Calculated properties

[PBEsol] AlCu in Pm-3m: mean atomic volume = 13 Å³/atom [measured: AlCu (C2/m): volume 14.03 Å³/atom (diffraction)]
[PET-MAD-S 1.6 (machine-learned potential)] Bi₃As₅ in R3m, at 2 GPa (remark: doubtful: it relaxed to a cell whose proportions differ from the given one's by over 8%): mean atomic volume = 27 Å³/atom